According to HSE06, Pd3In (Pm-3m) (+2% uniaxial strain along [001]) has a minimum optical phonon frequency ω_min at the Γ point (imaginary modes negative) of 112.4 cm⁻¹.

According to r2SCAN, c-boron nitride (under uniaxial strain of -1% in the [001] direction) has a minimum optical phonon frequency ω_min at the Γ point (imaginary modes negative) of 1049 cm⁻¹, a mean clamped-ion dielectric constant of 4.448, a static refractive index n(0) averaged over directions of 2.109 and a refractive index difference n_e − n_o of -0.012. In experiments on unstrained BN (F-43m), the electronic permittivity is 4.46. In experiments on unstrained BN (cubic (zincblende), F-43m), the refractive index is 2.117 (at 589 nm, 300 K). In experiments on unstrained BN (hexagonal layered (hBN), P63/mmc), the size of the birefringence is 0.9 (single crystal, at 250 nm, optically negative, imaging spectroscopic ellipsometry).

According to HSE06, CsAuCuTe2 (Cmme) (remark: doubtful: it relaxed to a cell whose proportions differ from the given one's by over 8%) has a minimum optical phonon frequency ω_min at the Γ point (imaginary modes negative) of 30.64 cm⁻¹.

According to PBEsol, CuNiRuTa (Pmmm, orthorhombic) has a minimum optical phonon frequency ω_min at the Γ point (imaginary modes negative) of 146.6 cm⁻¹.

At the PBEsol level, Ni₃Nb (P6₃/mmc, hexagonal) shows a minimum optical phonon frequency ω_min at the Γ point (imaginary modes negative) of 116.1 cm⁻¹, a ρ_ph(300 K) in the ab plane of 22.97 μΩ-cm, a phonon-limited resistivity along the c axis at 300 K of 31.75 μΩ-cm, an electron-phonon coupling parameter of 0.276 and an electron mean free path at 300 K of 8.544 nm.

According to HSE06, MgSc2Cd (P4/mmm) has a minimum optical phonon frequency ω_min at the Γ point (imaginary modes negative) of 83.04 cm⁻¹.

According to LDA, SnO (tin monoxide) (P6₃mc, hexagonal) has a minimum optical phonon frequency ω_min at the Γ point (imaginary modes negative) of 37.72 cm⁻¹.

According to r2SCAN, BaSnO₃ (barium stannate) (R-3c, rhombohedral) (remark: doubtful: this method may have relaxed the cell to another structure than the given one) has a minimum optical phonon frequency ω_min at the Γ point (imaginary modes negative) of 131.6 cm⁻¹.